Simulation summary

monoclinic Rb3FeO3 (space group C2/m)
functional: DFT (r2SCAN)
formation energy per atom: -1.57 eV per atom

SrVO3 (space group P4/mbm)
functional: r2SCAN+U
rigidity modulus: 109 GPa
elastic modulus: 272 GPa
lab value: SrVO3 (Pm-3m): shear modulus 90 GPa, Young's modulus 224 GPa

tetragonal Zr3Te2 (space group I4/mmm)
functional: optB86b-vdW
exfoliation energy (E_exf): 31.2 meV Å⁻²
monolayer ionization potential: 4.28 eV
areal magnetization of an isolated monolayer: 0 μB per nm²
calculated band gap shift of the free-standing single layer relative to the bulk: 0.00 eV
work function difference ΔΦ between the two faces of a free-standing layer: 0.00 eV

cubic MnCo7 (space group Im-3m)
functional: DFT (r2SCAN)
cell volume per atom: 11.3 Å³ per atom

rhombohedral Ba2NH (space group R-3m)
functional: DFT (r2SCAN)
rigidity modulus: 21 GPa
elastic modulus: 52 GPa

gamma-CuI (space group F-43m)
functional: r2SCANh
calculated Eg (direct): 2.45 eV
volumetric mass density: 5.74 g/cm3
lab value: band gap 3.12 eV (γ, cubic, direct, at low temperature), density 5.63 g/cm³ (298 K)

monoclinic SrBi2Mo4O16 (space group C2/c)
functional: r2SCAN+rVV10
cell volume per atom: 13.6 Å³ per atom

orthorhombic TaMoB2 (space group Amm2)
functional: DFT (r2SCAN)
bulk modulus B0: 312 GPa

hexagonal LaVGe3 (space group P63/mmc)
functional: DFT (PBEsol)
volumetric mass density: 7.23 g/cm3
ΔE vs. competing phases: -41 meV/atom
electronic density of states at the Fermi level N(EF): 0.43 per eV per atom

orthorhombic MgZnS2 (space group Pna21)
functional: the RPA on formation and cohesion (on r2SCAN's orbitals)
RPA formation energy: -1.36 eV per atom
RPA cohesive energy: 3.35 eV per atom

Mn12Fe17 (space group I-43m)
functional: DFT (r2SCAN)
largest atom-resolved magnetic moment: 3.05 μ_B
magnetisation μ0M: 1.49 T
unsigned degree of spin polarisation at EF: 37 %
min(E_non-FM) − EFM: -98 meV per magnetic atom

tetragonal Rh2CrSn (space group I4/mmm)
functional: DFT (r2SCAN)
largest atom-resolved magnetic moment: 3.11 μ_B
magnetisation μ0M: 0.00 T
unsigned degree of spin polarisation at EF: 0.00 %
min(E_non-FM) − EFM: -123 meV per magnetic atom

monoclinic Ca2GaGeN (space group P21/m)
functional: DFT (r2SCAN)
net spin moment: 0.00 μ_B/atom

FeB-type ZrSi, copper dissolved at low concentration
functional: DFT (r2SCAN)
enthalpy of solution of Cu: -0.14 eV
dissolution energy of copper at saturation: 0.06 eV
ΔV per Cu atom: 0.8 Å3

tetragonal Mg2RuO4 (space group P4122)
functional: r2SCAN+DMFT at 600 K, paramagnetic
largest DMFT instantaneous local moment m_inst along the spin quantisation axis: 1.99 μ_B
largest long-lived local moment along one axis in paramagnetic DMFT: 1.52 μ_B
DMFT bandgap Eg in the PM phase: 0.0 eV

orthorhombic TiMn2B4 (space group Immm), (112) surface plane
functional: DFT (r2SCAN)
vacuum work function: 4.63 eV

hexagonal Hf6NiBi2 (space group P-62m)
functional: r2SCAN+DMFT at 600 K with a fixed double counting, paramagnetic
DMFT bandgap Eg in the PM phase: 0.0 eV
correlation-induced mass enhancement calculated with DMFT: 1.02
electronic specific heat coefficient γ per formula unit from dynamical mean-field theory: 12.0 mJ/(mol K²)
largest DMFT instantaneous local moment m_inst along the spin quantisation axis: 1.05 μ_B
largest long-lived local moment along one axis in paramagnetic DMFT: 0.03 μ_B

orthorhombic ZrCuAl (space group Imma)
functional: DFT (r2SCAN)
net spin moment: 0.35 μ_B/atom

orthorhombic Zn4MnSe4S (space group Imm2)
functional: hybrid DFT (HSE06)
calculated Eg (direct): 2.69 eV

MnCuGa (space group Imma), (100) surface
functional: DFT (r2SCAN)
surface formation energy: 1.37 J m⁻²

triclinic Li5Fe4Si6O20 (space group P1)
functional: derived from the RPA on the spins' coupling (on r2SCAN+U's orbitals)
RPA stabilisation of the most favourable antiparallel state with respect to the ferromagnet: 6 meV per magnetic atom

Mn6FeZnN2 (space group P4/mmm)
functional: DFT (r2SCAN)
bulk modulus B0: 124 GPa

monoclinic AsTeBr (space group C2/m)
functional: diffusion Monte Carlo on cohesion (with LDA's fixed nodes)
atomisation energy per atom calculated with diffusion QMC: 2.415 eV per atom

tetragonal Ca2Ni6P5 (space group I4/mmm)
functional: the RPA on formation and cohesion (on r2SCAN's orbitals)
RPA cohesive energy: 4.19 eV per atom
RPA formation energy: -0.703 eV per atom

cubic FeN (space group F-43m)
functional: PBEsol+DMFT at 600 K
proportion of states on the magnetic ions at the poorer edge of the DMFT band gap, defined as 0 if the gap is absent or set by a broad band: 61 %

chalcopyrite MgGeAs2
functional: r2SCAN+rVV10
formation energy per atom: -0.34 eV per atom

gehlenite (Ca2Al2SiO7)
functional: DFT (r2SCAN)
volumetric mass density: 3.07 g/cm3
ΔE vs. competing phases: 23 meV/atom
crystal binding energy relative to isolated atoms: 6.29 eV per atom
lab value: density 3 g/cm³ (gehlenite)

Ba3Y4O9 (space group R-3m)
functional: r2SCAN+rVV10
cell volume per atom: 17.0 Å³ per atom

beta-Nb2N
functional: DFT (r2SCAN)
volumetric mass density: 8.21 g/cm3
ΔE vs. competing phases: -149 meV/atom
crystal binding energy relative to isolated atoms: 6.94 eV per atom
electronic density of states at the Fermi level N(EF): 0.37 per eV per atom
lab value: Nb2N (hexagonal close-packed, P63/mmc): density 8.31 g/cm³

FeCo5Ga6 (space group Immm)
functional: DFT (r2SCAN)
cell volume per atom: 11.8 Å³ per atom

triclinic Ca5Y3Mn3Ti5O24 (space group P1)
functional: hybrid DFT (HSE06)
calculated Eg (direct): 1.82 eV

tetragonal BaLa2Se4 (space group I-42d), (112) surface plane
functional: DFT (r2SCAN)
surface formation energy: 0.63 J m⁻²